Simulation summary

Ti5PdSb2 (I4/mcm, No. 140), (1 0 1) face, 11.5 Å thick film; HSE06; work function 3.84 eV
AgCu2 (P3112, No. 151), (0001) face, 13.0 Å thick film; AM05 (remark: doubtful); work function 4.57 eV
ZrTiAg (P4/nmm), (101) surface, 9.7 Å film; r2SCAN; work function 3.75 eV
TaSiP, (100) film, about 8 Å thick (on the ordered crystal's own axes), with Nb for the outermost Ta; PBEsol; work function 4.67 eV
PtCu4 (I4/mmm), (101) surface, 10.8 Å film; BEEF-vdW; work function 4.92 eV
Ti3CoPd2 (P4/mmm, No. 123), (1 0 1) face, 10.8 Å thick film; SOGGA; work function 3.79 eV
Zr3NbN4 (R-3m, No. 166), (11-20) face, 4.8 Å thick film; optB88-vdW; work function 3.58 eV
TaO (tantalum(II) oxide) (Pm-3m, No. 221), (1 1 0) face, 12.8 Å thick film; PBEsol; work function 3.54 eV
Tm (thulium), film, in (001) orientation,, ~8 Å thick, outermost Tm replaced by La; PBEsol+SOC; work function 2.96 eV
Ti4NiZn (P4/mmm, No. 123), (1 1 0) face, 4.2 Å thick film; LDA; work function 3.66 eV
TaRu3Si2 (P4/mmm, No. 123), (1 1 0) face, 8.2 Å thick film; EV93; work function 4.19 eV
CoAuCu4Sn6 (C2/m, No. 12), (1 0 0) face, 6.2 Å thick film; r2SCAN; work function 4.44 eV
ErV2Ga4 (I4/mmm, No. 139), (1 0 1) face, 4.0 Å thick film; PBEsol; work function 4.61 eV
IrSi (iridium monosilicide) (P21/c, No. 14), (1 0 0) face, 4.2 Å thick film; PBEsol; work function 5.22 eV; vs experiment: IrSi (Pnma): work function 5.08 eV (photoemission in UHV)
ScRuPtSn (I-4m2, No. 119), (1 0 0) face, 8.6 Å thick film; PBEsol; work function 4.05 eV
Y2Pd2In (P4/mbm), (100) surface, 15.3 Å film; HSE06; work function 3.18 eV